Q: What does PBEsol give for Co3NiSiGe in Pmn2_1?
A: The volume is 10.8 Å³/atom.

Q: What does r²SCAN give for Pd4Ga3Sn in R3?
A: The volume is 15.8 Å³/atom.

Q: What does Stillinger-Weber (force field) give for ordered Cd0.6Zn0.4Se0.2Te0.1S0.7 in Pm?
A: The volume is 24.0 Å³/atom.

Q: What does MACE-MPA-0 (machine-learned potential) give for Ba2NH in P-3m1?
A: The volume is 24.4 Å³/atom.
Experiment gives Ba2NH (R-3m) a volume of 23.97 Å³/atom (293 K, diffraction).

Q: What does PBEsol give for Ti2B in C2/m?
A: The volume is 12.7 Å³/atom.

Task: estimate the r2SCAN+SOC result for Sr2Au2Bi in Cmmm.
Answer: volume 28.5 Å³/atom

Task: estimate the SevenNet-l3i5+D3(BJ) (machine-learned potential) result for SrPbScBiO6 in R3.
Answer: volume 14.2 Å³/atom

Q: What does PET-MAD-S 1.6+D3(BJ) (machine-learned potential) give for Hf2ZrS4Se2 in C2?
A: The volume is 23.5 Å³/atom.

Q: What does rigid-ion Morse (force field) give for MgZrO3 in I4/mcm?
A: The volume is 12.9 Å³/atom.

Task: estimate the HSE06 result for CuBSSe in I2_12_12_1.
Answer: volume 15.5 Å³/atom

Task: estimate the SevenNet-0 (machine-learned potential) result for HfZr2Ir2Cu in C2/m (remark: doubtful: it relaxed to a cell whose proportions differ from the given one's by over 8%).
Answer: volume 17.9 Å³/atom

Task: estimate the rev-vdW-DF2 result for TaPt2Se5Te in Cm.
Answer: volume 22.4 Å³/atom

Q: What does EAM (force field) give for Fe2PtNi4 in Cm?
A: The volume is 11.3 Å³/atom.

Task: estimate the r²SCAN result for Sc5Fe in P-1.
Answer: volume 21.6 Å³/atom

Q: What does rVV10 give for ordered AuBr0.5I0.5 in P4_2cm?
A: The volume is 30.5 Å³/atom.

Q: What does PET-OMat-S (machine-learned potential) give for CoNi2B in P1?
A: The volume is 9.2 Å³/atom.